With PET-MAD-S 1.6 (machine-learned potential), we obtain for Cs$_2$LiWF$_6$ in Fm$\bar{3}$m an elastic constant C11 of -13.37 GPa, an elastic constant C12 of 77.33 GPa and an elastic constant C44 of 14.28 GPa. With HISS, we obtain for SnSi4Ge2C in Cm (-4.5% biaxial strain in the (001) plane) a volume of 18.0 Å³/atom. Calculations on ordered Ba$_{0.5}$Sr$_{0.5}$Ga$_2$O$_4$ in F$\bar{4}$3m with r2SCAN+D4 yield a volume of 12.9 Å³/atom. Calculations on ZnRuGa in Cmcm with DFT (r2SCAN) yield a density of states within about 0.2 eV of the Fermi level of 0.399 states/eV per atom, a Drude plasma energy (mean over directions) of 4.111 eV and a resistivity times mean free path, ρλ (mean over directions) of 15.27 10⁻¹⁶ Ω m². With r2SCAN+rVV10, we obtain for C$_2$HgN$_2$ in I$\bar{4}$2d (at 1 GPa) a volume of 18.4 Å³/atom. When C2HgN2 (I-42d) at ambient pressure is measured, the volume is 20.64 Å³/atom (diffraction). Calculations on CoPt2NiSi2 in R3m with DFT (r2SCAN) yield a volume of 13.6 Å³/atom. With AK13, we obtain for cubic BaSnO3 in Pm-3m a mean electronic relative permittivity of 4.183, a long-wavelength refractive index (mean over directions) of 2.045 and a birefringence (extraordinary less ordinary index) of 0.000. When it is measured, the electronic permittivity is 3.39 (cubic perovskite, single crystal, melt-grown, ellipsometry) and the refractive index is 1.94 (single crystal, at 1000 nm, melt-grown). Calculations on MoNi in Pmma with DFT-LDA yield a density of states within about 0.2 eV of the Fermi level of 0.883 states/eV per atom and a mean Fermi velocity of 3.444 10⁵ m/s. With DFT (PBEsol), we obtain for ordered Mg$_{0.5}$Zn$_{0.5}$Se in Pmc2$_1$ a volume of 24.2 Å³/atom. With DFT (PBEsol), we obtain for PtAg$_3$ in Pm$\bar{3}$m (at 4 GPa) (remark: doubtful) a density of states within about 0.2 eV of the Fermi level of 0.302 states/eV per atom. With DFT-LDA, we obtain for ordered InSb$_{0.5}$P$_{0.5}$ in P$\bar{4}$m2 a shear modulus (Hill average) of 25.31 GPa, a Young's modulus (Hill average) of 65.99 GPa, an elastic constant C11 of 95.23 GPa, an elastic constant C12 of 28.64 GPa, an elastic constant C13 of 44.29 GPa and an elastic constant C33 of 79.65 GPa. Calculations on Mg$_4$PdTl in I422 with DFT-LDA (remark: doubtful: it includes the strain energy of another functional's geometry) yield a formation energy of -0.25 eV/atom.